According to DFT-r2SCAN, Sr2CaSb2 (P-3m1) has a volume per atom of 37 Å³/atom.
According to DFT-r2SCAN, NaLiPb2Te3 (R3m) has a volume per atom of 33 Å³/atom.
At the DFT-r2SCAN level, Li9MgB9 (Cm) shows a volume per atom of 10 Å³/atom.
According to DFT-r2SCAN, BaAlSn (P-6m2) has a volume per atom of 33 Å³/atom.
According to DFT-r2SCAN, KCO2F (potassium fluoroformate) (P1) has a volume per atom of 16 Å³/atom.
According to r2SCAN+rVV10, ScNbN2 (P63/mmc) has a volume per atom of 11 Å³/atom.
At the r2SCAN+rVV10 level, Nb3TeI7 (P3m1) shows a volume per atom of 32 Å³/atom.
At the DFT-PBEsol level, LuYIr2 (Fm-3m) shows a volume per atom of 19 Å³/atom.
At the DFT-r2SCAN level, HfNbB4 (Immm) shows a volume per atom of 10 Å³/atom.
According to DFT-r2SCAN, ZrCu2Hg (Fm-3m) has a volume per atom of 16 Å³/atom.
At the DFT-r2SCAN level, SrPd3H (Pm-3m) shows a volume per atom of 15 Å³/atom.
According to DFT-r2SCAN, CuTlInGa3 (P4/nmm) has a volume per atom of 21 Å³/atom.
At the DFT-r2SCAN level, Hf2Zr3Ir3N (P63/mcm) shows a volume per atom of 17 Å³/atom.
Experiment gives KSnF3 (P-1) a volume of 19.00 Å³/atom (293 K, diffraction). At the DFT-r2SCAN level, KSnF3 (potassium trifluorostannate(II)) (Pnma) shows a volume per atom of 19 Å³/atom.
According to DFT-r2SCAN, Mn2FeNi (P4/mmm) has a volume per atom of 12 Å³/atom.
At the DFT-r2SCAN level, Sr2BeSi2O7 (P-421m) shows a volume per atom of 13 Å³/atom.
At the vdW-DF-cx level, Ba2AsBr (R-3m) shows a volume per atom of 37 Å³/atom.
At the DFT-r2SCAN level, NaHfZr2N4 (Cmmm) shows a volume per atom of 12 Å³/atom.
In the lab, RbCaF3 (Pm-3m) shows a volume of 17.56 Å³/atom (diffraction). According to DFT-r2SCAN, cubic perovskite rubidium calcium fluoride has a volume per atom of 18 Å³/atom.
Measurements on Gd2Mo2C3 (C2/m) find a volume of 15.07 Å³/atom (293 K, diffraction). At the DFT-r2SCAN level, Gd2Mo2C3 (C2/m) shows a volume per atom of 15 Å³/atom.
At the DFT-r2SCAN level, Li4SrN2 (I41/amd) shows a volume per atom of 14 Å³/atom.
According to r2SCAN+rVV10, MnVTe2 (P-3m1) has a volume per atom of 23 Å³/atom.
According to DFT-r2SCAN, TlBO3 (R-3c) has a volume per atom of 12 Å³/atom.
According to DFT-HSE06, Mg3ScO3N (P4/mmm) has a volume per atom of 10 Å³/atom.